Calculated properties

Formula & Symmetry & System & Method & Result & experiment \\
\hline
Cu$_{2}$Cd$_{3}$Sn$_{3}$O$_{8}$ & C2 & - & r2SCAN meta-GGA & volumetric mass density 6.712 g/cc; mean nearest-neighbor separation 1.990 Å; cell length a 7.903 Å; length of lattice vector b 8.137 Å; lattice parameter c 7.300 Å; ∠(a, c) of the conventional cell 91.41 degrees & - \\
Co$_{2}$Fe$_{3}$ & R$\bar{3}$m & - & DFT (PBE) & volumetric mass density 8.232 g/cc; mean nearest-neighbor separation 2.498 Å; cell length a 2.558 Å; lattice parameter c 30.47 Å; ⟨d$_{NN}$⟩ (Fe site, 12-fold coordination) 2.539 Å & - \\
lonsdaleite germanium & - & 2H diamond input geometry & DFT (PBE) & volumetric mass density 5.033 g/cc; mean nearest-neighbor separation 2.493 Å; cell length a 4.065 Å; lattice parameter c 6.696 Å; closest interatomic contact involving germanium 2.493 Å & Ge (Fd-3m): density = 5.3 g/cm³ (grey-white form); Ge (P63/mmc): a = 3.986, c = 6.577 Å (nanostructure, synchrotron X-ray diffraction) \\
KLaTi$_{2}$O$_{6}$ & Amm2 & - & DFT (PBE) & volumetric mass density 4.990 g/cc; mean nearest-neighbor separation 2.067 Å; cell length a 7.860 Å; length of lattice vector b 5.586 Å; lattice parameter c 5.605 Å; ⟨d$_{NN}$⟩ (Ti site, 6-fold coordination) 1.985 Å & - \\